DFT results

Compound  Symmetry  System  experimental value  Functional  Remark  Result
FeCr2S2Se2  C2/m  (001) plane strained biaxially by +1.6%  -  GGA-PBE  -  lattice constant a 12.87 Å; lattice constant b 3.548 Å; lattice constant c 6.157 Å; density 5.095 g/cm³; mean distance to the nearest neighbour 2.452 Å; shortest distance from Se to its first shell of neighbours 2.483 Å
NaBaCePO6  F-43m  -  -  GGA-PBEsol  -  calculated band gap 1.4 eV
westerveldite (iron arsenide)  -  (001) plane strained biaxially by -0.8%  unstrained FeAs (MnP type, Pnma): ordered moment 0.5 μB (for Fe, double helix magnetic order)  GGA-PBEsol  -  largest spin moment on one atom 0.870 μB; energy relative to the unstrained cell 1.674 meV/atom; mean in-plane stress, positive in tension -2.556 GPa
NaSnP  P4/nmm  -  -  r²SCAN  -  volume 27 Å³/atom
tungsten diphosphide  C2/m  (100) plane strained biaxially by -2%  -  GGA-PBEsol  -  density of states within about 0.2 eV of the Fermi level 0.296 states/eV per atom; energy relative to the unstrained cell 15.41 meV/atom; mean in-plane stress, positive in tension -8.598 GPa
L10 PtZn  P4/mmm  at 9 gigapascals  -  CHGNet 0.3.0 (machine-learned potential)  doubtful: it relaxed to a cell whose proportions differ from the given one's by over 8%  lowest optical phonon at the zone centre (negative if imaginary) 135.6 cm⁻¹
magnesium metasilicate  R3c  (0001) plane strained biaxially by +2.4%  -  r²SCAN  -  hole mass (harmonic mean over directions) 1.826 m_e
molybdenum sulfide selenide  P-3m1  (0001) plane strained biaxially by -0.8%  -  r2SCAN+D3(BJ)  -  mean electron effective mass 0.61 m_e
SnGe2O6  C2  +2% biaxial (010) strain at constant perpendicular cell length  -  TPSS  -  mean electron effective mass 0.43 m_e
InGaAsBi  P3m1  -  -  r²SCAN  -  mean Fermi velocity 3.450 10⁵ m/s
W3MoS4Se4  P3m1  -3% biaxial strain in the (0001) plane, other dimensions held  -  PBE+D3(BJ)  doubtful  hole mass (harmonic mean over directions) 0.916 m_e
Al4P2AsSb  R3m  -  -  r2SCAN+SOC  -  volume 23 Å³/atom
Ru3SiGe4  P3m1  (0001) plane strained biaxially by -1.5%  -  GGA-PBEsol  -  density of states within about 0.2 eV of the Fermi level 0.707 states/eV per atom; energy relative to the unstrained cell 3.929 meV/atom; mean in-plane stress, positive in tension -2.307 GPa
CoAgAl2  P4/mmm  no spin  -  GGA-PBEsol  -  lattice constant a 2.848 Å; lattice constant c 6.728 Å; density 6.716 g/cm³; mean distance to the nearest neighbour 2.544 Å
W2MoS6  -  freestanding sheet  -  r²SCAN  -  mean electron effective mass 0.40 m_e
CdCl2-type nickel(II) chloride  R-3m  at 3 gigapascals  NiCl2 (CdCl2 type, R-3m) at ambient pressure: ordered moment 2.11 μB (for Ni)  GGA-PBEsol  -  largest spin moment on one atom 1.440 μB
GeSi2N4  Pm  uniaxially strained by -1% along [001]  -  GGA-PBE  -  lattice constant a 7.818 Å; lattice constant b 2.999 Å; lattice constant c 7.764 Å; density 3.866 g/cm³; mean distance to the nearest neighbour 1.761 Å; shortest distance from Si to its first shell of neighbours 1.734 Å
Ru2NiAg  R-3m  -  -  PET-OMat-S (machine-learned potential)  -  formation energy 0.4 eV/atom
Ga4PAs2Sb  P3m1  -  -  GGA-PBEsol  -  volume 23 Å³/atom
W3MoSe8  Pmm2  (010) plane strained biaxially by +1.5%  -  rev-vdW-DF2  -  volume 21 Å³/atom
RhCuAl4  I422  +2% uniaxial strain along [001]  -  PET-OMAD-S (machine-learned potential)  -  energy relative to the unstrained cell 2.245 meV/atom; uniaxial stress, positive in tension 2.314 GPa
CdZnTe2  P3m1  -  -  PET-OMat-S+D3(BJ) (machine-learned potential)  -  volume 31 Å³/atom
InAl5As6  Pmm2  -  -  r²SCAN  -  static dielectric constant 11
HfZr5Ti4Si6  Amm2  -  -  GGA-PBE  -  formation energy -0.9 eV/atom
MgZn3O4  Pmm2  at 5 gigapascals  Mg0.25Zn0.75O (alloy, wurtzite, P63mc): band gap 3.8 eV (film, 300 K, optical absorption)  GGA-PBEsol  -  calculated smallest direct gap 1.202 eV
Ru2CoNiAl4  Cmmm  (001) plane strained biaxially by -2%  -  DFT-LDA  -  density of states within about 0.2 eV of the Fermi level 0.493 states/eV per atom
selenium  Pmma  -  -  DFT-LDA  -  density of states within about 0.2 eV of the Fermi level 0.499 states/eV per atom
Hf3Nb3Al2C4  P3m1  at 2 gigapascals  -  GGA-PBEsol  -  density of states within about 0.4 eV of the Fermi level 0.320 states/eV per atom
In3Ga4AlSe8  P3m1  -  -  PBE+D3(BJ)  -  formation energy -0.5 eV/atom
Ga6Te3Se2S  -  sheet, +3% biaxial strain in its plane  -  MACE-MPA-0 (machine-learned potential)  -  energy relative to the unstrained cell 10.80 meV/atom; mean in-plane stress, positive in tension 1.412 N/m
AlB2N3  R32  -  -  rVV10  doubtful  hole mass (harmonic mean over directions) 1.168 m_e
Ru2Cu5Al5  R3  -  -  PET-OMat-S (machine-learned potential)  -  bulk modulus 132 GPa